- BaMgF4 (barium magnesium fluoride) (space group Cmc2_1): AM05 average volume per atom 14.8 A^3/atom [observed: volume 14.50 Å³/atom (200 K, diffraction)]
- alpha-tin selenide: DFT-PBEsol average volume per atom 25.9 A^3/atom [observed: SnSe (Fm-3m): volume 27.27 Å³/atom (diffraction)]
- tetragonal scheelite BiVO4 (space group I41/a): revPBE average volume per atom 13.4 A^3/atom [observed: BiVO4 (Pbcn): volume 13.46 Å³/atom (diffraction)]
- Nb3Br8 (triniobium octabromide) (space group R-3m): vdW-DF-cx average volume per atom 25.2 A^3/atom [observed: volume 25.64 Å³/atom (diffraction)]
- Bi2Ga4O9 (space group Pbam): AM05 average volume per atom 13.2 A^3/atom [observed: volume 13.00 Å³/atom (diffraction)]
- InBr3 (indium(III) bromide) (space group C2/m): RPBE average volume per atom 43.0 A^3/atom [observed: volume 30.33 Å³/atom (diffraction)]
- Fe2LuO4 (space group R-3m): AM05 average volume per atom 11.8 A^3/atom [observed: volume 12.34 Å³/atom (diffraction)]
- CeB4 (cerium tetraboride) (space group P4/mbm): SCAN average volume per atom 10.4 A^3/atom [observed: volume 10.62 Å³/atom (diffraction)]
- InBr (indium(I) bromide) (space group Cmcm): revPBE (remark: it relaxed far from the starting structure) average volume per atom 54.9 A^3/atom [observed: volume 32.67 Å³/atom (diffraction)]
- hexagonal niobium disilicide: HSE06+D3 average volume per atom 13.8 A^3/atom [observed: volume 14.60 Å³/atom (diffraction)]
- orthorhombic perovskite strontium plumbate: BLYP average volume per atom 16.0 A^3/atom [observed: volume 14.54 Å³/atom (diffraction)]
- cobalt chromite spinel: AM05 average volume per atom 9.9 A^3/atom [observed: volume 10.34 Å³/atom (diffraction)]
- cubic SrTiO3 (space group Pm-3m): MACE-MPA-0 (a learned potential that was trained on PBE), at its own relaxed structure and not DFT's average volume per atom 12.3 A^3/atom [observed: volume 11.85 Å³/atom (diffraction)]
- Ba4Ga4Se12Sn (space group P-42_1c): PBE+D3 average volume per atom 28.6 A^3/atom [observed: volume 28.69 Å³/atom (153 K, diffraction)]
- Cu3KS2 (space group C2/m): vdW-DF2 (remark: it relaxed far from the starting structure) average volume per atom 20.9 A^3/atom [observed: volume 18.23 Å³/atom (diffraction)]
- GaCl3 (gallium trichloride) (space group C2/m): DFT-PBE average volume per atom 37.6 A^3/atom [observed: volume 29.31 Å³/atom (diffraction)]
- AuI3Rb (space group C2/m): BEEF-vdW average volume per atom 46.1 A^3/atom [observed: volume 40.85 Å³/atom (295 K, diffraction)]
- cubic indium arsenide (space group F-43m): DFT-PBE average volume per atom 29.6 A^3/atom [observed: volume 27.79 Å³/atom (diffraction)]
- C14 zirconium dialuminide (space group P6_3/mmc): PET-OMat (a learned potential that was trained on PBE), at its own relaxed structure and not DFT's average volume per atom 17.7 A^3/atom
- 1T-vanadium diselenide: r²SCAN+rVV10 average volume per atom 20.5 A^3/atom
- AlB2-type zirconium diboride (space group P6/mmm): RPBE average volume per atom 10.4 A^3/atom [observed: volume 10.18 Å³/atom (diffraction)]
- USi2 (space group I41/amd): r²SCAN+D3 average volume per atom 18.4 A^3/atom [observed: volume 18.14 Å³/atom (diffraction)]
- orthorhombic perovskite lanthanum scandate: DFT-PBE average volume per atom 13.5 A^3/atom [observed: volume 13.31 Å³/atom (diffraction)]
- ilmenite (iron(II) titanate): DFT (LDA) average volume per atom 9.8 A^3/atom [observed: volume 10.53 Å³/atom (diffraction)]
- CaC2-type lutetium dicarbide: DFT-PBEsol average volume per atom 12.3 A^3/atom
- half-Heusler BiErPd: BLYP average volume per atom 26.3 A^3/atom
- Be (beryllium) (space group P6_3/mmc): BEEF-vdW average volume per atom 7.9 A^3/atom [observed: volume 8.11 Å³/atom (diffraction)]
- BiSeI (bismuth selenoiodide) (space group Pnma): DFT (r2SCAN) average volume per atom 35.1 A^3/atom [observed: volume 32.34 Å³/atom (293 K, diffraction)]
- Sc2Al (space group P63/mmc): optB88-vdW average volume per atom 21.0 A^3/atom
- spinel cadmium chromium selenide: PBEsol, at 300 K with vibrations, on the crystal relaxed again in that average volume per atom 21.9 A^3/atom [observed: volume 22.07 Å³/atom (diffraction)]
- CrAs (chromium arsenide) (space group Pnma): DFT (r2SCAN) average volume per atom 16.7 A^3/atom [observed: volume 15.57 Å³/atom (diffraction)]
- K2Si4O9 (space group P63/m): PBE0 average volume per atom 12.1 A^3/atom [observed: volume 12.00 Å³/atom (diffraction)]